Calculated properties

Sn$_{5}$SbTe$_{4}$ [I4/mmm, no. 139] / DFT-r2SCAN / ΔE$_{f}$: -0.19 eV per atom
SrGaO(BO$_{3}$) [Ccc2, no. 37] / DFT-r2SCAN / ΔE$_{f}$: -2.69 eV per atom
Sc5N4 [I4/m] / DFT-r2SCAN / ΔE$_{f}$: -1.95 eV per atom
LaCoSi3 [I4mm] / DFT-r2SCAN / ΔE$_{f}$: -0.61 eV per atom
NaGd$_{4}$S$_{5}$ [R$\bar{3}$m, no. 166] / DFT-r2SCAN / ΔE$_{f}$: -2.19 eV per atom
CuSnON [Pmc2$_{1}$, no. 26] / DFT-HSE06 / ΔE$_{f}$: -0.35 eV per atom
YWN$_{2}$ [Pnma, no. 62] / r2SCAN+rVV10 / ΔE$_{f}$: -1.33 eV per atom
B33 HfPt / DFT-r2SCAN / ΔE$_{f}$: -1.22 eV per atom; vs measured: formation enthalpy -226 kJ/mol, or -1.171 eV/atom (experimental value quoted from Gachon et al.)
BiNiTe [Pmn2$_{1}$, no. 31] / r2SCAN+rVV10 / ΔE$_{f}$: -0.18 eV per atom
Ag$_{2}$CdSiSeS$_{3}$ [Pc, no. 7] / r2SCAN+rVV10 / ΔE$_{f}$: -0.53 eV per atom
Mn4H7 [P63/mmc] / r2SCAN+rVV10 / ΔE$_{f}$: -0.08 eV per atom
ordered DyOI$_{0.5}$Br$_{0.5}$ [P4mm, no. 99] / r2SCAN+rVV10 / ΔE$_{f}$: -3.18 eV per atom
Al$_{2}$CS [Pna2$_{1}$, no. 33] / r2SCAN+rVV10 / ΔE$_{f}$: -0.73 eV per atom
ZnBe2Se3 [Cc] / DFT-r2SCAN / ΔE$_{f}$: -0.90 eV per atom
KV3O7 [Pmmn] / DFT-r2SCAN / ΔE$_{f}$: -2.57 eV per atom
AlSiTe [R$\bar{3}$m, no. 166] / DFT-r2SCAN / ΔE$_{f}$: -0.31 eV per atom
BaGa$_{2}$Sb$_{2}$O$_{7}$ [R32, no. 155] / r2SCAN+rVV10 / ΔE$_{f}$: -2.06 eV per atom
HfV$_{2}$O$_{6}$ [Pbcn, no. 60] / r2SCANh / ΔE$_{f}$: -3.07 eV per atom
Ga$_{11}$S$_{16}$ [P$\bar{4}$m2, no. 115] / DFT-r2SCAN / ΔE$_{f}$: -0.68 eV per atom
Mo$_{3}$MnB$_{4}$ [Pm, no. 6] / DFT-r2SCAN / ΔE$_{f}$: -0.48 eV per atom
sulvanite Cu$_{3}$NbTe$_{4}$ [P$\bar{4}$3m, no. 215] / DFT-r2SCAN / ΔE$_{f}$: -0.36 eV per atom
Ca$_{2}$BiMnO$_{6}$ [Cmc2$_{1}$, no. 36] / DFT-r2SCAN / ΔE$_{f}$: -2.33 eV per atom
Rb$_{2}$AgRhCl$_{6}$ [P$\bar{3}$m1, no. 164] / r2SCAN+rVV10 / ΔE$_{f}$: -1.46 eV per atom
ordered Mg$_{1.5}$Zn$_{0.5}$Ag$_{3}$ [P2$_{1}$/m, no. 11] / DFT-r2SCAN / ΔE$_{f}$: -0.14 eV per atom
Dy$_{3}$SbO$_{3}$ [C2/m, no. 12] / r2SCAN0 / ΔE$_{f}$: -3.21 eV per atom
BiTeS [C2/m, no. 12] / r2SCAN+rVV10 / ΔE$_{f}$: -0.27 eV per atom
TmAgW$_{2}$O$_{8}$ [I$\bar{4}$, no. 82] / DFT-r2SCAN / ΔE$_{f}$: -2.46 eV per atom
GaSnO$_{2}$ [R$\bar{3}$m, no. 166] / DFT-r2SCAN / ΔE$_{f}$: -1.52 eV per atom
AgAl$_{3}$As$_{2}$Te$_{2}$ [C2, no. 5] / r2SCAN+rVV10 / ΔE$_{f}$: -0.42 eV per atom
Fe$_{19}$Si$_{12}$O$_{48}$ [P$\bar{1}$, no. 2] / r2SCAN+U / ΔE$_{f}$: -2.27 eV per atom
Mo$_{2}$O$_{3}$ [R$\bar{3}$c, no. 167] / DFT-HSE06 / ΔE$_{f}$: -1.70 eV per atom
CdAl$_{4}$O$_{7}$ [C2/c, no. 15] / DFT-r2SCAN / ΔE$_{f}$: -2.95 eV per atom